Calculated properties

crystal  symmetry  case  expt.  theory  remark  calculated Eg (direct) [eV]
Mg2HgZn2Se5  R3m  -  -  PBEsol+U  -  0.582
CuGeAsS  R3m  -  -  HSE06  doubtful  0.330
MoCs2O2S2  C2/c  biaxially strained by -3.6% in the (001) plane, cell otherwise fixed  -  HSE06  -  3.332
hafnium zirconium titanium selenide (HfZrTiSe6)  P312  at 2 GPa  -  r2SCAN+D3(BJ)  doubtful: the gap is so narrow that the bands may be crossed or inverted  0.712
Al2GaPAs2  I-4m2  (001) biaxial strain, ε = +2.4%  -  MN15-L  -  1.763
Pb3CdSSe3  Imm2  -1% biaxial strain in the (001) plane  -  HSE12  -  1.730
21R-silicon carbide  R3m  +1.2% axial strain in the [1-100] direction  unstrained SiC (3C, F-43m): smallest direct gap 6.0 eV (298 K)  PBEsol  -  2.805
ordered Mg0.2Cd0.2Zn0.6S  R3m  -  -  HISS+SOC  -  3.371
K2YBiTe4  P2/m  -  -  HSE06  -  2.238
Cd2SiO4  Fddd  -  -  r2SCAN+D3(BJ)-ATM  -  2.321
Zn3Be2Se4Te  R3m  -  -  r2SCAN  -  2.075
AlB2P2Sb  P3m1  -  -  LDA  -  0.739
NaIBr2  R-3m  -  -  WC  -  1.160
TaBiV2O10  Amm2  on the lattice of TaNbV2O10  -  GW (G0W0 from r2SCAN)  -  2.529
Mg3NF3  Pm-3m  -  -  LDA  -  3.852
cubic antiperovskite Ca3GeO  Pm-3m  +1.5% uniaxial strain along [001]  unstrained Ca3GeO (Imma): band gap 0.8 eV (powder, diffuse reflectance)  r2SCAN  -  0.160